Task: estimate the DFT-PBEsol result for IrNi (space group P4/mmm).
Answer: lattice parameter along the a axis 2.636 angstrom, unit-cell parameter c 3.539 angstrom, mass density 16.95 g cm⁻³ and average nearest-neighbor distance ⟨d$_{NN}$⟩ 2.570 angstrom

Task: estimate the DFT-HSE06 result for Ag$_{2}$SnGeBr$_{6}$ (space group R3, no. 146) (-4.5% uniaxial strain along [0001]).
Answer: lattice parameter along the a axis 7.560 angstrom, unit-cell parameter c 19.88 angstrom, mass density 4.489 g cm⁻³, average nearest-neighbor distance ⟨d$_{NN}$⟩ 2.675 angstrom, shortest Br–neighbor distance in the first coordination shell 2.560 angstrom and longest Br–X distance (X = first-shell neighbor) 3.400 angstrom

Task: estimate the DFT-r2SCAN result for Ba$_{2}$CoGa (space group R3m, no. 160) (+0.5% uniaxial strain along [11-20]).
Answer: lattice parameter along the a axis 4.283 angstrom, unit-cell parameter c 26.79 angstrom, mass density 4.699 g cm⁻³, average nearest-neighbor distance ⟨d$_{NN}$⟩ 2.884 angstrom, shortest Co–neighbor distance in the first coordination shell 2.472 angstrom and longest Co–X distance (X = first-shell neighbor) 2.481 angstrom

Q: What does DFT-r2SCAN give for SrTiPt$_{2}$ (space group Cmmm, no. 65)?
A: The lattice parameter along the a axis is 4.601 angstrom, the b lattice parameter is 4.599 angstrom, the unit-cell parameter c is 7.457 angstrom, the mass density is 11.06 g cm⁻³, the average nearest-neighbor distance ⟨d$_{NN}$⟩ is 2.832 angstrom and the average distance from Ti to its 8 nearest neighbors is 2.693 angstrom.

Task: estimate the DFT-r2SCAN result for ordered Ge$_{0.5}$Si$_{0.5}$C (space group P$\bar{4}$m2, no. 115) (at 8 GPa).
Answer: lattice parameter along the a axis 3.120 angstrom, unit-cell parameter c 4.403 angstrom, mass density 4.833 g cm⁻³, average nearest-neighbor distance ⟨d$_{NN}$⟩ 1.892 angstrom, shortest Si–neighbor distance in the first coordination shell 1.874 angstrom and longest Si–X distance (X = first-shell neighbor) 1.874 angstrom

Q: What does DFT-r2SCAN give for Rh$_{2}$CuAl$_{3}$ (space group P4/mmm, no. 123)?
A: The lattice parameter along the a axis is 2.959 angstrom, the unit-cell parameter c is 8.993 angstrom, the mass density is 7.386 g cm⁻³ and the average nearest-neighbor distance ⟨d$_{NN}$⟩ is 2.571 angstrom.

Q: What does DFT-r2SCAN give for ordered Ge$_{0.5}$Si$_{2.5}$C (space group Pmm2, no. 25) (+3.6% uniaxial strain along [100])?
A: The lattice parameter along the a axis is 3.455 angstrom, the b lattice parameter is 3.597 angstrom, the unit-cell parameter c is 9.769 angstrom, the mass density is 3.243 g cm⁻³, the average nearest-neighbor distance ⟨d$_{NN}$⟩ is 2.108 angstrom and the shortest Si–neighbor distance in the first coordination shell is 1.970 angstrom.

Q: What does DFT-PBEsol give for YB (space group Cmcm)?
A: The lattice parameter along the a axis is 3.521 angstrom, the b lattice parameter is 12.73 angstrom, the unit-cell parameter c is 3.172 angstrom, the mass density is 4.658 g cm⁻³ and the average nearest-neighbor distance ⟨d$_{NN}$⟩ is 2.140 angstrom.

Q: What does DFT-r2SCAN give for SrSnF$_{6}$ (space group P312, no. 149)?
A: The lattice parameter along the a axis is 5.453 angstrom, the unit-cell parameter c is 5.320 angstrom, the mass density is 3.883 g cm⁻³, the average nearest-neighbor distance ⟨d$_{NN}$⟩ is 2.029 angstrom, the shortest Sn–neighbor distance in the first coordination shell is 1.973 angstrom and the longest Sn–X distance (X = first-shell neighbor) is 1.973 angstrom.

Q: What does DFT-r2SCAN give for InSb (space group Cmcm, no. 63)?
A: The lattice parameter along the a axis is 6.076 angstrom, the b lattice parameter is 6.160 angstrom, the unit-cell parameter c is 18.42 angstrom, the mass density is 6.838 g cm⁻³, the average nearest-neighbor distance ⟨d$_{NN}$⟩ is 2.965 angstrom and the longest Sb–X distance (X = first-shell neighbor) is 4.057 angstrom.
Experimentally, InSb (F-43m) has a density of 5.775 g/cm³ (298 K).

Task: estimate the DFT-r2SCAN result for AlSiCN (space group P3m1, no. 156) (at 4 GPa).
Answer: lattice parameter along the a axis 3.072 angstrom, unit-cell parameter c 4.987 angstrom, mass density 3.304 g cm⁻³, average nearest-neighbor distance ⟨d$_{NN}$⟩ 1.836 angstrom, shortest Si–neighbor distance in the first coordination shell 1.800 angstrom and longest Si–X distance (X = first-shell neighbor) 1.859 angstrom

Q: What does r²SCAN+D3(BJ) give for AgAuCl4 (space group C2/c) (-2% biaxial strain in the (001) plane)?
A: The lattice parameter along the a axis is 12.18 angstrom, the b lattice parameter is 3.986 angstrom, the unit-cell parameter c is 13.22 angstrom, the mass density is 5.180 g cm⁻³, the average nearest-neighbor distance ⟨d$_{NN}$⟩ is 2.369 angstrom and the shortest Au–neighbor distance in the first coordination shell is 2.305 angstrom.
In the lab, AgAuCl4 (C2/c) shows b = 4.101 Å (on the paper's own axes).

Q: What does DFT-r2SCAN give for W$_{8}$NbMo (space group P$\bar{1}$, no. 2) (-1.5% biaxial strain in the (001) plane)?
A: The lattice parameter along the a axis is 5.193 angstrom, the b lattice parameter is 5.194 angstrom, the unit-cell parameter c is 6.398 angstrom, the mass density is 17.47 g cm⁻³, the average nearest-neighbor distance ⟨d$_{NN}$⟩ is 2.709 angstrom and the shortest Nb–neighbor distance in the first coordination shell is 2.721 angstrom.

Q: What does DFT-HSE06 give for Sr2CuInO3S (space group P4/nmm) (+0.8% biaxial strain in the (001) plane)?
A: The lattice parameter along the a axis is 4.125 angstrom, the unit-cell parameter c is 15.43 angstrom, the mass density is 5.487 g cm⁻³, the average nearest-neighbor distance ⟨d$_{NN}$⟩ is 2.268 angstrom, the shortest In–neighbor distance in the first coordination shell is 2.080 angstrom and the longest In–X distance (X = first-shell neighbor) is 2.093 angstrom.
In experiments on unstrained Sr2CuInO3S (P4/nmm), a = 4.092 Å (powder XRD).

Q: What does DFT-r2SCAN give for Rb$_{2}$AsOF$_{5}$ (space group I4mm, no. 107)?
A: The lattice parameter along the a axis is 5.905 angstrom, the unit-cell parameter c is 8.992 angstrom, the mass density is 3.781 g cm⁻³, the average nearest-neighbor distance ⟨d$_{NN}$⟩ is 2.037 angstrom and the average distance from Rb to its 12 nearest neighbors is 3.054 angstrom.

Task: estimate the DFT-r2SCAN result for Ga$_{2}$AlP$_{2}$Sb (space group I$\bar{4}$m2, no. 119).
Answer: lattice parameter along the a axis 4.025 angstrom, unit-cell parameter c 16.98 angstrom, mass density 4.226 g cm⁻³, average nearest-neighbor distance ⟨d$_{NN}$⟩ 2.431 angstrom, shortest Sb–neighbor distance in the first coordination shell 2.587 angstrom and longest Sb–X distance (X = first-shell neighbor) 2.587 angstrom